[PBE] Ta4V2C3N3 in P-62m (remark: doubtful: it includes the strain energy of another functional's geometry): formation enthalpy = -0.77 eV atom⁻¹
[r2SCAN] Ag2CdSnS4 in I-42m: formation enthalpy = -0.45 eV atom⁻¹ [experimental value: Ag2CdSnS4 (phase not stated): formation enthalpy = -383.3 kJ/mol (298 K)]
[SevenNet-0 (machine-learned potential)] tetragonal Ru2Ge3, +0.75% isotropic strain within the (001) plane: cell volume per atom = 15.8 Å³ per atom [experimental value: unstrained Ru2Ge3 (P-4c2): volume = 14.76 Å³/atom (diffraction)]
[r2SCAN] L12 TaIr3: bulk modulus = 351 GPa
[PBE] gamma-lithium orthoarsenate in Pnma, under biaxial strain of +1.5% in the (001) plane, other dimensions fixed (remark: doubtful): reciprocal of the direction-averaged inverse hole effective mass = 4.015 m_0
[r2SCAN] barium ruthenium tantalum oxide Ba2RuTaO6 in P4/mmm (remark: doubtful: it includes the strain energy of another functional's geometry): formation enthalpy = -2.75 eV atom⁻¹
[PBEsol] Ge2ZnO3 in C2/m (remark: doubtful): electron band mass = 1.07 m_0
[PBEsol] Tl2BrCl in P4/mmm: cell volume per atom = 28.4 Å³ per atom
[r2SCAN] indium gallium telluride InGaTe2 in I222, at p = 4 GPa: a = 6.816 Å, b-axis lattice constant = 7.990 Å, c = 8.043 Å, crystal density = 6.668 g/cm3, mean nearest-neighbor separation = 2.830 Å, minimum Ga–neighbor distance d_min = 2.639 Å
[PBEsol] YScGaN3 in I4mm: electron band mass = 0.26 m_0
[LDA] In2AlPAs2 in I-4m2: lowest zone-centre optic mode frequency (negative when imaginary) = 59.64 cm-1
[PBEsol] NaTi2CAs in P4mm: cell volume per atom = 19.0 Å³ per atom